We ran DFT-r2SCAN on K2AgVS4 (space group Fddd) and found that its ΔE_f is -1.1 eV per atom. When H-form phosphorus(V) oxide is calculated with vdW-DF-cx, the average volume per atom is 15 Å3/atom. When it is measured, the volume is 14.59 Å³/atom (diffraction). We ran rev-vdW-DF2 on bcc chromium metal (remark: in its own antiferromagnetic order) and found that its total magnetic moment per atom is 0.0 Bohr magnetons per atom. When gray tin (tin) is calculated with B3LYP, the C33 is 60.8 GPa, the C44 is 31.9 GPa and the C66 is 31.9 GPa. When Sn (Fd-3m) is measured, the C44 is 36.2 GPa (gray tin, 300 K). When trichromium silicide (space group Pm-3n, No. 223) is calculated with DFT-r2SCAN (remark: in its own antiferromagnetic order), the total magnetic moment per atom is 0.0 Bohr magnetons per atom. When gahnite (zinc aluminate) is calculated with r²SCANh, the incompressibility is 218 GPa. In the lab, ZnAl2O4 (Fd-3m) shows a bulk modulus of 207 GPa (spinel, single crystal, 298 K, adiabatic, Brillouin scattering). We ran BEEF-vdW on β-dimolybdenum nitride and found that its C33 is 374 GPa, its C44 is 48.6 GPa and its C66 is 147 GPa. When Ag1 Cs2 S4 V1 (space group Fddd, No. 70) is calculated with r²SCANh, the ΔE_f is -1.2 eV per atom. We ran PBE0 on spinel tricobalt tetraoxide (remark: without LO-TO splitting) and found that its highest Γ-point phonon frequency is 742 cm^-1. Experimentally, it has a highest zone-centre phonon of 691 cm⁻¹ (normal cubic spinel, Raman). When BiO(IO3) (space group Pca21) is calculated with AM05, the unit cell dimension a is 5.628 angstrom, the b is 11.120 angstrom and the c-axis lattice parameter is 5.712 angstrom. Experiment gives it a = 5.658, b = 11.039, c = 5.748 Å (296 K, diffraction, on the paper's own axes). We ran PBE+D3 on holmium manganite (space group P63cm, No. 185) and found that its ΔE_f is -2.7 eV per atom. We ran PBE+D3 on B1 Re3 (space group Cmcm, No. 63) and found that its unit cell dimension a is 2.886 angstrom, its b is 9.339 angstrom and its c-axis lattice parameter is 7.284 angstrom. Experiment gives it a = 2.89, b = 9.313, c = 7.258 Å (diffraction, on the paper's own axes). When rock-salt europium(II) selenide is calculated with r²SCAN+D3, the average volume per atom is 28 Å3/atom. In the lab, EuSe (Fm-3m) shows a volume of 29.66 Å³/atom (diffraction). We ran r²SCAN0 on skutterudite cobalt triphosphide and found that its average volume per atom is 14 Å3/atom. As measured, CoP3 (Im-3) has a volume of 14.33 Å³/atom (diffraction). When L21 Ru2MnSi is calculated with rVV10, the spin magnetic moment of Mn is 2.86 μB. When ilmenite-type magnesium metasilicate is calculated with optB86b-vdW, the unit cell dimension a is 4.765 angstrom and the c-axis lattice parameter is 13.618 angstrom. Experiment gives MgSiO3 (R-3) a = 4.728, c = 13.559 Å (ilmenite type). We ran DFT (LDA) on beta-gallia and found that its unit cell dimension a is 12.135 angstrom, its b is 3.016 angstrom, its c-axis lattice parameter is 5.751 angstrom and its crystallographic angle β is 103.75 degrees. Measurements on it find a = 12.214, b = 3.037, c = 5.798 Å (beta (monoclinic), on the paper's own axes). We ran rev-vdW-DF2 on orthorhombic Sb2Se3 (space group Pnma) and found that its ΔE_f is -0.3 eV per atom. Experiment gives it a formation enthalpy of -127.6 kJ/mol (orthorhombic, 298 K). When Cs1 Sb1 Se2 (space group P21/c, No. 14) (geometry: r2SCAN-rVV10) is calculated with QSGW, the calculated lowest direct bandgap is 3.00 eV. We ran HSEsol on PrPt (space group Pnma) and found that its average volume per atom is 24 Å3/atom. We ran revPBE on Cu3Au-type PdCu3 and found that its average volume per atom is 13 Å3/atom. In experiments on it, the volume is 12.56 Å³/atom (diffraction). We ran PBE+D3 on CsCl-type HoRh and found that its ΔE_f is -0.9 eV per atom. As measured, it has a formation enthalpy of -174 kJ/mol (298 K, high temperature calorimetry). When B20 FeGe (space group P213) is calculated with r²SCAN+D3 (remark: in its own antiferromagnetic order), the total magnetic moment per atom is 0.0 Bohr magnetons per atom. In experiments on it, the saturation moment per atom is 0.5 μB (B20, bulk, field-saturated helimagnet). When cubic Sc2O3 (space group Ia-3) is calculated with r²SCAN0, the unit cell dimension a is 9.797 angstrom. In experiments on it, a = 9.81 Å (body-centred cubic).